Computed values

Compound, Space group, System, Theory, Remark, Result, experimental value
LaScCu2O2Te2, P4mm, -, TASK, -, mean electron mass 0.98 m_e, -
MoSbBi, I4/mmm, -, HSE06+D3(BJ), -, energy of formation 0.07 eV/atom, -
Fe3CoNi2Zn2N2, #69, -, DFT (r2SCAN), -, net moment 0.91 μB/atom, -
Au3Ag2, I4/mmm, -, DFT (PBEsol), -, volume 16.8 Å³/atom, -
antiperovskite Sr3NSb, -, -, DFT (r2SCAN), -, volume 28.0 Å³/atom, -
Ba3SrAg4Se6, #8, -, hybrid DFT (HSE06), -, density 5.948 g/cm³; mean distance to the nearest neighbour 2.870 Å; lattice constant a 16.27 Å; lattice constant b 4.396 Å; lattice constant c 12.96 Å; β of the conventional cell 122.2 °, -
Ti8CuRuRh2, #139, -, DFT (r2SCAN), -, density of states within about 0.4 eV of the Fermi level 0.654 states/eV per atom, -
Cd4Se3S, Amm2, -, Stillinger-Weber (force field), -, energy of mixing from CdS and CdSe in the P42/mnm structure 3.431 meV/atom, -
ZrTaSnSe6, #156, -, optB88-vdW, -, volume 25.5 Å³/atom, -
TiFeNiAl, #216, "ε_biax = +4.5% in the (001) plane, all other strains zero", DFT (PBEsol), -, net moment 0.18 μB/atom, -
RbMgBi, P4/nmm, -1.5% biaxial strain in the (110) plane, DFT (LDA), -, volume 32.6 Å³/atom, -
MoCu6Al, #123, -, r2SCAN+rVV10, -, density of states within about 0.2 eV of the Fermi level 0.352 states/eV per atom, -
B2 IrAl, #221, -, DFT (LDA), -, computed band gap 0.00 eV, -
MgMnCo2, #123, -, DFT (PBEsol), -, energy of formation 0.08 eV/atom, -
Ag2LaSi2, P4/mmm, -, hybrid DFT (HSE06), -, volume 19.9 Å³/atom, Ag2LaSi2 (I4/mmm): volume 19.63 Å³/atom (diffraction)
RaTiO3, Pm-3m, -, DFT (LDA), -, lowest optical phonon at the zone centre (negative if imaginary) -230.5 cm⁻¹; mean electronic relative permittivity 7.080; long-wavelength refractive index (mean over directions) 2.661; birefringence (extraordinary less ordinary index) 0.000, -
SnGe, P63mc, -, HSEsol, -, computed band gap 0.00 eV, -
Al4P3As, P-4m2, +0.8% uniaxial strain along [100], DFT (r2SCAN), without LO-TO splitting, top optical phonon 466 cm-1, -
SrZrP2O8, #164, -, DFT (r2SCAN), -, energy of formation -3.04 eV/atom, -
MgP2, Pna21, -, DFT (r2SCAN), -, static permittivity 8.5, -
TaWCN, Pmm2, -, DFT (r2SCAN), doubtful, electron-phonon coupling constant λ 0.096; electrons' mean free path at 300 K 41.58 nm, -
ScGa2N3, #44, -, DFT (r2SCAN), -, lowest optical phonon at the zone centre (negative if imaginary) 165.7 cm⁻¹; mean lattice thermal conductivity at 300 K 65.21 W/(m K); mean lattice thermal conductivity at 300 K with a single isotope of each element 68.69 W/(m K), -
In2H2I3Br, #42, -, BLYP, -, computed smallest direct gap 1.284 eV, -
YMoN3, #40, under biaxial strain of +0.75% in the (010) plane, hybrid DFT (HSE06), -, computed smallest direct gap 2.255 eV, -